SrMg5In2 (Immm), neutral Mg-on-In antisite, 24-atom cell
functional: PBEsol
remark: doubtful: it relaxed to a cell whose proportions differ from the given one's by over 8%
average DOS within approximately ±0.4 eV of the Fermi level: 0.405 states/eV per atom

tetragonal NbAlCo2 (#119)
functional: RPA@PBEsol
remark: doubtful: it includes the strain energy of another functional's geometry
enthalpy of mixing ΔH_mix from the I4/mmm end members NbAl3 and NbCo3: 21.44 meV/atom

TaPd6Cu5, slab cut parallel to the (010) plane, approximately 12 Å in thickness, {110}-oriented in the parent tetragonal frame, gold in place of the outermost copper
functional: OFR2
electron work function: 4.85 eV

cubic Cd4Se3S (#215)
functional: PBEsol
calculated band gap Eg: 0.55 eV

orthorhombic CrIr2Rh (#40), Pd on the Rh site (Pd_Rh), 1/8 substitution
functional: r2SCAN
substitutional energy: 0.49 eV

chalcopyrite CuBS2, As on the Cu site (As_Cu), 1/10 substitution
functional: r2SCAN
calculated widest gap in the density of states around EF: 0.975 eV
calculated highest occupied to lowest unoccupied eigenvalue gap: 0.975 eV
expt.: CuBS2 (I-42d): optical gap 3.61 eV (at an unstated temperature, by diffuse reflectance, on a powder)

rhombohedral V11W2 (#166), neutral vanadium vacancy (Vac_V) (6-fold site), 52-site supercell
functional: r2SCAN
mean radial displacement of the defect's first coordination shell (positive outward): -0.227 Å
displacement d_max of the most displaced host atom: 0.262 Å

LaYO4 (Cm)
functional: r2SCAN+D3(BJ)
directionally averaged hole effective mass (harmonic mean): 1.634 m_0